DFT results

* HfTi4N5 in I4/m: DFT (r2SCAN) density 7.309 g/cc, nearest-neighbor distance averaged over all atoms 2.110 angstrom, cell length a 6.812 angstrom, cell length c 4.309 angstrom, ⟨dNN⟩ (Ti site, 6-fold coordination) 2.150 angstrom
* AgAu in Fd-3m: DFT-PBE density 14.19 g/cc, nearest-neighbor distance averaged over all atoms 2.933 angstrom, cell length a 8.295 angstrom
* YCa in Pm-3m, -3% uniaxial deformation along [110]: DFT-PBE density 3.020 g/cc, nearest-neighbor distance averaged over all atoms 3.570 angstrom, min. Ca–1NN distance 3.570 angstrom, longest Ca–X distance (X = first-shell neighbor) 3.606 angstrom, average strain perpendicular to the loading direction 1.234 %
* Li2GeS3 in Cmc21: DFT (r2SCAN) density 2.485 g/cc, nearest-neighbor distance averaged over all atoms 2.263 angstrom, cell length a 11.74 angstrom, length of lattice vector b 6.785 angstrom, cell length c 6.131 angstrom, ⟨dNN⟩ (Li site, 4-fold coordination) 2.443 angstrom
* Sn2C3 in R-3m: rVV10 density 6.072 g/cc, nearest-neighbor distance averaged over all atoms 1.911 angstrom, cell length a 3.147 angstrom, cell length c 52.33 angstrom, average distance from the Sn site to its first coordination shell 2.420 angstrom
* Ca3AsBr3 in Pm-3m: DFT-PBEsol density 3.584 g/cc, nearest-neighbor distance averaged over all atoms 2.931 angstrom, cell length a 5.862 angstrom, ⟨dNN⟩ (Br site, 4-fold coordination) 2.931 angstrom [measured: a = 5.91 Å]
* AlGaNAs in P-6m2: DFT-PBE density 4.484 g/cc, nearest-neighbor distance averaged over all atoms 2.227 angstrom, cell length a 3.857 angstrom, cell length c 5.337 angstrom, ⟨dNN⟩ (As site, 3-fold coordination) 2.227 angstrom
* BeZnS2 in P-6m2: DFT-PBEsol density 3.295 g/cc, nearest-neighbor distance averaged over all atoms 2.172 angstrom, cell length a 3.762 angstrom, cell length c 5.695 angstrom, ⟨dNN⟩ (Be site, 3-fold coordination) 2.172 angstrom
* PbAl2SrO6 in P4/mmm: DFT-PBE density 6.614 g/cc, nearest-neighbor distance averaged over all atoms 2.066 angstrom, cell length a 3.827 angstrom, cell length c 7.623 angstrom, ⟨dNN⟩ (Sr site, 12-fold coordination) 2.722 angstrom
* cubic antiperovskite PdCu3N, (110) in-plane biaxial strain of -1.5%: DFT-PBE density 8.901 g/cc, nearest-neighbor distance averaged over all atoms 2.087 angstrom, min. N–1NN distance 1.916 angstrom, longest N–X distance (X = first-shell neighbor) 1.946 angstrom, lattice strain Δd/d0 of the (110) planes 1.650 %
* SbAuPdSn in P3m1: DFT-PBEsol density 10.60 g/cc, nearest-neighbor distance averaged over all atoms 2.752 angstrom, cell length a 4.216 angstrom, cell length c 5.535 angstrom, ⟨dNN⟩ (Sb site, 6-fold coordination) 2.803 angstrom
* ordered Ba0.5Sr0.5ZrO3 in P4/mmm: DFT-PBEsol density 5.796 g/cc, nearest-neighbor distance averaged over all atoms 2.252 angstrom, cell length a 5.887 angstrom, cell length c 4.161 angstrom, ⟨dNN⟩ (Zr site, 6-fold coordination) 2.081 angstrom
* ordered TaMoS3.5Se0.5 in P3m1: PBE+D3(BJ) density 6.465 g/cc, nearest-neighbor distance averaged over all atoms 2.445 angstrom, cell length a 3.242 angstrom, cell length c 24.19 angstrom, ⟨dNN⟩ (Ta site, 6-fold coordination) 2.481 angstrom
* beta-SiC, (001) in-plane biaxial strain of +4.5%: DFT-PBEsol density 3.047 g/cc, nearest-neighbor distance averaged over all atoms 1.924 angstrom, min. Si–1NN distance 1.924 angstrom, longest Si–X distance (X = first-shell neighbor) 1.924 angstrom, lattice strain Δd/d0 of the (001) planes -3.361 % [measured: unstrained SiC (β, F-43m): density = 3.2 g/cm³ (powder)]
* WTiO5 in I4mm: DFT (r2SCAN) density 4.244 g/cc, nearest-neighbor distance averaged over all atoms 1.849 angstrom, cell length a 5.145 angstrom, cell length c 9.216 angstrom, ⟨dNN⟩ (Ti site, 5-fold coordination) 1.887 angstrom
* SnGa2 in P63/mmc: DFT-PBEsol density 6.805 g/cc, nearest-neighbor distance averaged over all atoms 2.895 angstrom, cell length a 4.967 angstrom, cell length c 5.897 angstrom, average distance from the Ga site to its first coordination shell 3.137 angstrom
* Al2CuAg in Pmmm: DFT-PBEsol density 6.391 g/cc, nearest-neighbor distance averaged over all atoms 2.631 angstrom, cell length a 2.771 angstrom, length of lattice vector b 3.168 angstrom, cell length c 6.671 angstrom, ⟨dNN⟩ (Al site, 11-fold coordination) 2.732 angstrom
* H in Cmmm: r2SCAN+D3(BJ) density 0.123 g/cc, nearest-neighbor distance averaged over all atoms 0.741 angstrom, min. H–1NN distance 0.741 angstrom, longest H–X distance (X = first-shell neighbor) 0.741 angstrom [measured: H2 (solid, P63/mmc): density = 86.48 kg/m³ (13.803 K, para-hydrogen, at triple point)]
* SrCl2 in I41/amd: DFT-PBEsol density 2.413 g/cc, nearest-neighbor distance averaged over all atoms 2.863 angstrom, cell length a 5.602 angstrom, cell length c 13.90 angstrom, shortest Sr nearest-neighbor distance 2.863 angstrom [measured: SrCl2 (cubic, Fm-3m): density = 3.05 g/cm³]
* Co3N4 in Fd-3m: DFT-PBEsol density 6.500 g/cc, nearest-neighbor distance averaged over all atoms 1.812 angstrom, cell length a 7.807 angstrom, ⟨dNN⟩ (N site, 4-fold coordination) 1.872 angstrom
* NbC in P3m1: DFT-PBE density 6.378 g/cc, nearest-neighbor distance averaged over all atoms 2.101 angstrom, cell length a 3.619 angstrom, cell length c 12.04 angstrom, ⟨dNN⟩ (Nb site, 4-fold coordination) 2.126 angstrom [measured: NbC (face-centred cubic, Fm-3m): density = 7.85 g/cm³]
* NbAlCa2O6 in P4/mmm: DFT-PBE density 4.164 g/cc, nearest-neighbor distance averaged over all atoms 2.053 angstrom, cell length a 3.901 angstrom, cell length c 7.756 angstrom, ⟨dNN⟩ (Ca site, 12-fold coordination) 2.766 angstrom
* SrAl2HfO6 in Imm2: DFT-PBE density 6.519 g/cc, nearest-neighbor distance averaged over all atoms 1.971 angstrom, cell length a 5.377 angstrom, length of lattice vector b 7.509 angstrom, cell length c 5.250 angstrom, ⟨dNN⟩ (Sr site, 12-fold coordination) 2.697 angstrom
* GeHfCSn in R3m: DFT-PBEsol density 8.095 g/cc, nearest-neighbor distance averaged over all atoms 2.352 angstrom, cell length a 3.427 angstrom, cell length c 46.20 angstrom, average distance from the Hf site to its first coordination shell 2.131 angstrom